{"formula": "η-Zn2Mg", "xc": "DFT-r2SCAN", "ΔHf [eV atom⁻¹]": -0.17, "experimental value": "formation enthalpy = -32.7 kJ/mol (298 K, tin solution calorimetry)"}
{"formula": "tetragonal VKCl6", "sg": "I-4", "xc": "DFT-r2SCAN", "optical dielectric constant calculated with r2SCAN": 4.64}
{"formula": "orthorhombic Sn2ZrO6", "sg": "Cmmm", "xc": "DFT-r2SCAN", "mean atomic volume [Å³/atom]": 12.4}
{"formula": "orthorhombic BeZn2O3", "sg": "Imm2", "xc": "DFT-HSE06", "theoretical Eg^dir [eV]": 3.57, "D_calc [g/cm^3]": 5.22, "signed distance to the hull of all other phases (positive above) [meV per atom]": 76}
{"formula": "rhombohedral YI2", "sg": "R3m", "xc": "DFT-r2SCAN", "maximum magnetic moment on an individual atom [μB]": 0.38, "Js [T]": 0.00, "ferromagnetic stabilization energy relative to the lowest competing magnetic order [meV per magnetic atom]": -4.7}
{"formula": "RbPrCdS3", "sg": "Cmcm", "xc": "r2SCAN+rVV10", "D_calc [g/cm^3]": 4.24, "signed distance to the hull of all other phases (positive above) [meV per atom]": 40}
{"formula": "cubic Be16Pd4MgLi3", "sg": "P-43m", "xc": "DFT-r2SCAN", "total magnetic moment per atom [Bohr magnetons per atom]": 0.00}
{"formula": "monoclinic Sb2O6S", "sg": "C2/c", "case": "(001) face", "xc": "DFT-r2SCAN", "surface energy γ [J/m²]": 0.25}
{"formula": "trigonal CoNi2CsO6", "sg": "P-31m", "case": "temperature: 300", "xc": "r2SCAN+U", "maximum directional κL at room temperature from the r2SCAN+U phonon Boltzmann transport equation [W/mK]": 68.31, "r2SCAN+U BTE mean phonon thermal conductivity at room temperature neglecting phonon-isotope scattering [W/mK]": 51.66, "Γ_4ph/Γ_total of heat-carrying phonons at room temperature (r2SCAN+U, BTE) [%]": 7.9, "r2SCAN+U BTE phonon MFP at 50% thermal conductivity accumulation at room temperature [nm]": 61.2, "κph,a (300 K, r2SCAN+U BTE) [W/mK]": 68.31, "b-axis lattice thermal conductivity κl at room temperature from Boltzmann transport theory at the r²SCAN+U level [W/mK]": 68.31}
{"formula": "trigonal Hf6CO", "sg": "P-31c", "xc": "r2SCAN with the coupling to phonons", "γ (r2SCAN) [mJ/(mol K²)]": 4.04}
{"formula": "nitratine (sodium nitrate)", "sg": "R-3c", "xc": "r2SCAN with the gap of HSE06, with independent particles", "film k at 193 nm": 0.19, "193 nm refractive index (RI) of the film": 2.21}
{"formula": "tetragonal AgO2", "sg": "P4_2/mnm", "xc": "DFT-r2SCAN", "theoretical bandgap energy [eV]": 0.00}